Simulation summary

| Compound | Symmetry | Case | Method | Remark | Result | experimental value |
|---|---|---|---|---|---|---|
| ordered Hg<sub>0.5</sub>Zn<sub>0.5</sub>S<sub>0.5</sub>Te<sub>0.5</sub> | Pmm2, #25 | - | PET-OMat-S+D3(BJ) (machine-learned potential) | - | atomic volume 26.8 Å^3/atom | - |
| bismuth oxybromide | Pnma, #62 | +2.25% biaxial strain in (001), no Poisson relaxation | GGA-PBEsol | - | calculated smallest valence-to-conduction band gap at the same k-point 2.824 eV | unstrained BiOBr (P4/nmm): smallest direct gap = 3.0 eV (293 K, optical absorption) |
| 2H-CuGaO2 | P63/mmc | +2% biaxial strain in the (0001) plane | LDA | - | calculated smallest valence-to-conduction band gap at the same k-point 1.261 eV | unstrained CuGaO2 (Pna21): band gap = 1.47 eV (powder, diffuse reflectance absorption edge) |
| Sn3Ge4Si3 | Cm | -3% biaxial strain in the (001) plane | r²SCAN | - | atomic volume 24.1 Å^3/atom | - |
| Al<sub>5</sub>InP<sub>6</sub> | Pmm2, #25 | - | r²SCAN | - | low-frequency dielectric constant 10.0 | - |
| CdCu<sub>2</sub>SiTe<sub>4</sub> | I-42m, #121 | - | GGA-PBE | doubtful: the gap is so narrow that the bands may be inverted | CBM effective mass 0.04 mₑ | - |
| erbium niobate | I-4m2, #119 | (001)-plane biaxial strain: +4.5% | GGA-PBEsol | - | DOS spin polarization near E<sub>F</sub> -100 %; highest spin moment of any atom 2.854 Bohr magnetons; ΔE vs. the undeformed cell 46.09 meV atom⁻¹; average in-plane stress (tensile positive) 11.05 GPa | - |
| tin monosulfide | Pnma, #62 | uniaxially strained by +2% along [001], zero transverse strain | HSE06@PBE | - | calculated smallest valence-to-conduction band gap at the same k-point 1.222 eV | unstrained SnS (orthorhombic, Pnma): smallest direct gap = 1.3 eV (approximate) |
| zirconium carbosulfide MAX phase | - | - | GGA-PBE | - | DOS near E<sub>F</sub> (about ±0.2 eV) 0.196 states/eV per atom | - |
| Sn<sub>3</sub>Sr<sub>2</sub>BaO<sub>9</sub> | P4/mmm, #123 | - | r²SCAN | doubtful | hole eff. mass (directional harmonic avg.) 1.476 mₑ | - |
| vanadium disulfide | - | 2D slab, biaxial strain ε<sub>∥</sub> = +1.2% | GGA-PBEsol | - | DOS spin polarization near E<sub>F</sub> 0.88 %; ΔE vs. the undeformed cell 2.575 meV atom⁻¹; average in-plane stress (tensile positive) 1.312 N/m | - |
| MoSnSe<sub>4</sub> | P-6m2, #187 | - | rev-vdW-DF2 | - | atomic volume 23.0 Å^3/atom | - |